Computed values

When SrLaNb2O6 [I-42m] is calculated with DFT-PBEsol, the formation energy is -2.9 eV atom⁻¹. We ran N12 on defect chalcopyrite CdAl2Te4 [I-4] and found that its formation energy is -0.4 eV atom⁻¹. When CsLiH4N2 [Pm] is calculated with RPA@r2SCAN (remark: doubtful: it includes the strain energy of another functional's geometry), the formation energy is -0.3 eV atom⁻¹. We ran BEEF-vdW on Ag2HgSnSe2S2 [C2] and found that its formation energy is -0.2 eV atom⁻¹. We ran DFT-HSE06 on Hf2ZrRuN4 [P4mm] and found that its formation energy is -1.3 eV atom⁻¹. When Cs2HgSnS4 [C2] is calculated with DFT (LDA), the formation energy is -0.9 eV atom⁻¹. We ran r2SCAN+rVV10 on cubic Laves phase LaNi2 and found that its formation energy is -0.3 eV atom⁻¹. In experiments on LaNi2 (phase not stated), the formation enthalpy is -59.9 kJ/mol. When VGeP [P4/nmm] is calculated with DFT-PBEsol, the formation energy is -0.4 eV atom⁻¹. When WV2TaC4 [Pmm2] is calculated with DFT-r2SCAN, the formation energy is -0.4 eV atom⁻¹. We ran DFT-HSE06 on AlB2-type TaB2 (remark: doubtful: it includes the strain energy of another functional's geometry) and found that its formation energy is -0.7 eV atom⁻¹. Experiment gives TaB2 (P6/mmm) a formation enthalpy of -194.7 kJ/mol (298 K, calorimetry). When Sb3GaS4Te2 [Cm] is calculated with r2SCAN+D3(BJ), the formation energy is -0.3 eV atom⁻¹. When Hf2Cr3Pt [R-3m] is calculated with MS2 (remark: doubtful: it includes the strain energy of another functional's geometry), the formation energy is -0.2 eV atom⁻¹. When Hg4Zn4Se5S3 [P1] is calculated with DFT (LDA), the formation energy is -0.5 eV atom⁻¹. We ran DFT-r2SCAN on Zr3Ti3AgIn [R3] and found that its formation energy is -0.1 eV atom⁻¹. When Na2SnTeO6 [R-3] is calculated with DFT-r2SCAN, the formation energy is -1.6 eV atom⁻¹. When defect chalcopyrite ZnGa2Se4 is calculated with DFT-r2SCAN, the formation energy is -0.8 eV atom⁻¹.